Computed values

AlGaIn₂O₆ [Cm, no. 8] by HSE06@PBE -> calculated VBM–CBM gap 3.38 eV
ordered In₀.₅Ga₀.₅N [P3m1, no. 156], under uniaxial strain of -3% in the [112̄0] direction, other dimensions fixed by PBE0@PBE -> calculated VBM–CBM gap 1.98 eV [expt.: In0.5Ga0.5N (alloy, wurtzite, P63mc): band gap = 1.75 eV (film, 295 K, optical absorption)]
Hf₃Mo₃Sn₂ [R32, no. 155], (112̄0) in-plane biaxial strain of +2.4% by MS2 -> calculated VBM–CBM gap 0.00 eV
DyO₃PdRb [Imm2, no. 44] by DFT (PBEsol) -> atomic volume 14.5 Å^3/atom
Ta₃Te₄ [P6₃/m, no. 176] by DFT (PBEsol) -> atomic volume 25.1 Å^3/atom
ordered Sn₀.₅Ge₀.₅O₂ [P4̄2₁m, no. 113], sheared by +2.25% between the [100] and [001] axes by DFT (PBEsol) -> average nearest-neighbor distance 1.925 Å, shortest bond length from Ge to its first coordination sphere 1.893 Å, distance from germanium to the furthest atom in its first coordination sphere 1.951 Å
Pb₃Si₃Sn₂ [P3m1, no. 156] by DFT (PBEsol) -> calculated VBM–CBM gap 0.00 eV
Cd2FeNiO5 [Ima2] by r2SCAN meta-GGA -> maximum spin magnetic moment on a single atom 3.960 μ_B